{"compound": "barium nickel fluoride", "space_group": "#36", "system": "ε_[100] = +0.75%, uniaxial", "method": "PET-OMat-S (machine-learned potential)", "average volume per atom [Å^3/atom]": 15.3, "experimental value": "unstrained BaNiF4 (Cmc21): volume = 14.59 Å³/atom (296 K, diffraction)"}
{"compound": "Sn2SSe3", "space_group": "#164", "system": "P-3m1 chemical order, 25% hetero-pairs", "method": "r²SCAN+D3(BJ)", "average volume per atom [Å^3/atom]": 25.4}
{"compound": "PtNiCu2", "space_group": "C2/m", "system": "+3% biaxial strain in the (010) plane", "method": "PBE", "average volume per atom [Å^3/atom]": 13.2}
{"compound": "PtNiSi2", "space_group": "#31", "system": "ε_[010] = +1.5%, uniaxial", "method": "PBE", "average volume per atom [Å^3/atom]": 14.0}
{"compound": "HfZr4V2N7", "space_group": "#8", "method": "PBEsol", "average volume per atom [Å^3/atom]": 10.9}
{"compound": "InGa3TeSe3", "space_group": "P3m1", "system": "-0.75% biaxial strain in the (0001) plane", "method": "r²SCAN+rVV10", "average volume per atom [Å^3/atom]": 26.9}
{"compound": "4H-silicon carbide", "system": "ε_[1-100] = +2.4%, uniaxial", "method": "PBE+D3", "average volume per atom [Å^3/atom]": 10.5, "experimental value": "unstrained SiC (27-layer polytype, R3m): volume = 10.34 Å³/atom (diffraction)"}
{"compound": "In2Ga2N3As", "space_group": "#160", "method": "GFN1-xTB (tight binding)", "remark": "doubtful: it relaxed to a cell whose proportions differ from the given one's by over 8%", "average volume per atom [Å^3/atom]": 16.3}
{"compound": "LuGa2AlS6", "space_group": "#146", "method": "optB88-vdW", "average volume per atom [Å^3/atom]": 20.4}
{"compound": "BaSrHfTiO6", "space_group": "#25", "method": "LDA", "average volume per atom [Å^3/atom]": 12.9}
{"compound": "PbSi5", "space_group": "#156", "method": "r2SCAN", "average volume per atom [Å^3/atom]": 22.9}
{"compound": "δ-titanium mononitride", "method": "r2SCAN", "average volume per atom [Å^3/atom]": 9.5, "experimental value": "volume = 9.49 Å³/atom (diffraction)"}
{"compound": "titanium orthosilicate", "space_group": "#3", "system": "+2.4% (001) biaxial strain", "method": "MACE-MPA-0 (machine-learned potential)", "average volume per atom [Å^3/atom]": 16.8}
{"compound": "Sn2HfZrO6", "space_group": "#225", "method": "MACE-MPA-0 (machine-learned potential)", "average volume per atom [Å^3/atom]": 14.4}
{"compound": "GaAlP2", "space_group": "#160", "method": "PET-OMat-S (machine-learned potential)", "average volume per atom [Å^3/atom]": 20.9}
{"compound": "FeCoNi2", "space_group": "#25", "method": "PET-OMat-S (machine-learned potential)", "average volume per atom [Å^3/atom]": 11.0}